Computed values

formula	symmetry	case	theory	remark	result	experiment
In8IrLa2	P4/mmm	-	AM05	-	density of states within about 0.4 eV of the Fermi level 0.417 states/eV per atom	-
SnSSe	-	sheet	WC	doubtful	electron affinity 5.41 eV	-
HfSnO4	Cmmm	-	GW (G₀W₀@PBE)	-	calculated smallest direct gap 4.178 eV	-
W4Se7Te	P3m1	-	PBE+D3(BJ)	-	mean electron effective mass 0.49 m_e	-
LuTaO4	P-4m2	-	r²SCAN	doubtful: it includes the strain energy of another functional's geometry	formation energy -3.45 eV/atom	-
GaIn5S6	-	2D sheet, on the lattice of In5GaSe6	PBEsol	-	mean distance to the nearest neighbour 2.491 Å; height between the outermost atoms 4.890 Å; mean distance from the S site to its 3 nearest neighbours 2.527 Å	-
L21 GeMnRu2	-	-	PBEsol	not the ground state	net magnetic moment 0.76 μB/atom	-
NiPd2PtSi4	Pm	+2.4% biaxial strain in the (100) plane, other dimensions held	PBE	-	mean distance to the nearest neighbour 2.422 Å; shortest distance from Pt to its first shell of neighbours 2.499 Å; longest distance from Pt to its first shell of neighbours 3.004 Å	-
Hf2Ni2Sn	P4/mbm	-	PBE	-	lattice constant a 7.075 Å; lattice constant c 3.396 Å; density 11.59 g/cm³; mean distance to the nearest neighbour 2.640 Å; shortest distance from Ni to its first shell of neighbours 2.516 Å; longest distance from Ni to its first shell of neighbours 2.794 Å	-
AsNa6PS4Se4	P1	-1% biaxial strain in the (001) plane	PBEsol	-	longest distance from S to its first shell of neighbours 2.198 Å; strain normal to the (001) plane 0.902 %	-
monoclinic BaBiO3	C2/m	+1.5% biaxial strain in the (001) plane	r²SCAN	-	volume 16.9 Å³/atom	unstrained BaBiO3 (C2/m): volume 16.35 Å³/atom (diffraction)
orthorhombic MgN2Si	Pna2_1	-	HSE06@PBE	-	calculated smallest direct gap 5.947 eV	MgN2Si (Pna21): smallest direct gap 6.35 eV (film, optical transmittance)